DFT results

With rVV10, we obtain for C3H9ClSi (space group P21/m) (P = 2 GPa) a volume of 9 Å3/atom. In the lab, C3H9ClSi (P21/m) at ambient pressure shows a volume of 11.72 Å³/atom (157 K, diffraction). Calculations on BaBi2 (space group Fd-3m) with r2SCAN+SOC yield a volume of 37 Å3/atom. With HSE06, we obtain for ordered In0.6Al0.2Ga0.2P0.4As0.6 (space group Pm) (uniaxial strain ∥ [001]: -1.6%) a maximum distance from Al to its first-shell neighbors of 2.505 angstrom and an average lateral strain of 0.414 %. With rev-vdW-DF2, we obtain for HfNbSe2Te2 (space group P3m1) a DOS within ~0.2 eV of EF of 0.556 states/eV per atom.